Calculated properties

Q: What does r2SCAN give for YSc2Pd4In (R-3m)?
A: The volume per atom is 18.6 Å³ per atom.

Q: What does r2SCAN+rVV10 give for Ca2RhAl (R3m)?
A: The volume per atom is 28.4 Å³ per atom.

Q: What does r2SCAN+U give for Ba4Mn3TiO12 (R-3m)?
A: The volume per atom is 12.9 Å³ per atom.

Q: What does r2SCAN+U give for BaV2F7 (P21/c)?
A: The volume per atom is 13.6 Å³ per atom.

Task: estimate the r2SCAN+rVV10 result for VOF3 (Pca21).
Answer: volume per atom 13.9 Å³ per atom
As measured, VOF3 (P21/c) has a volume of 13.02 Å³/atom (183 K, diffraction).

Task: estimate the r2SCAN+U result for Li3Mn2CrO6 (C2/m).
Answer: volume per atom 9.0 Å³ per atom

Q: What does r2SCAN give for MgIn5Sn (P4/mmm)?
A: The volume per atom is 26.5 Å³ per atom.

Task: estimate the r2SCAN+U result for V3O5F (C2/m).
Answer: volume per atom 10.2 Å³ per atom

Q: What does r2SCAN+rVV10 give for K2PbSnBr6 (R3)?
A: The volume per atom is 36.6 Å³ per atom.

Q: What does r2SCAN give for CaYPd6 (P-6m2)?
A: The volume per atom is 17.3 Å³ per atom.

Q: What does r2SCAN+rVV10 give for K6AlBi3 (P21/m)?
A: The volume per atom is 38.0 Å³ per atom.

Q: What does r2SCAN+rVV10 give for Rb3MgGe2Br9 (P-3m1)?
A: The volume per atom is 31.8 Å³ per atom.

Q: What does r2SCAN give for Bi2(SO4)3 (R-3c)?
A: The volume per atom is 17.4 Å³ per atom.

Task: estimate the r2SCAN result for Nb3Cr3N (Fd-3m).
Answer: volume per atom 13.4 Å³ per atom

Task: estimate the r2SCAN+U result for NaMnCrF6 (P321).
Answer: volume per atom 12.9 Å³ per atom
In experiments on it, the volume is 12.98 Å³/atom (diffraction).

Task: estimate the r2SCAN+rVV10 result for RbCdScSe3 (P21/m).
Answer: volume per atom 28.4 Å³ per atom

Q: What does r2SCAN give for SrY2Sn2 (P4/mbm)?
A: The volume per atom is 30.7 Å³ per atom.

Q: What does r2SCAN give for Li6BeO4 (P63mc)?
A: The volume per atom is 7.6 Å³ per atom.

Q: What does r2SCAN give for Ca2MgNiGa6 (P-3m1)?
A: The volume per atom is 19.7 Å³ per atom.

Task: estimate the r2SCAN result for La2Pd9Al (Cmmm).
Answer: volume per atom 18.3 Å³ per atom

Task: estimate the r2SCAN result for Ce3AgGeS7 (P63).
Answer: volume per atom 22.8 Å³ per atom

Task: estimate the r2SCAN+U result for MnSeO3 (P21/c).
Answer: volume per atom 14.5 Å³ per atom
Measurements on MnSeO3 (P21/c) find a volume of 14.76 Å³/atom (293 K, diffraction).

Q: What does r2SCAN give for Nb7Ni6 (R-3m)?
A: The volume per atom is 14.3 Å³ per atom.

Q: What does r2SCAN give for Nd4Si2O7S3 (I41/amd)?
A: The volume per atom is 15.9 Å³ per atom.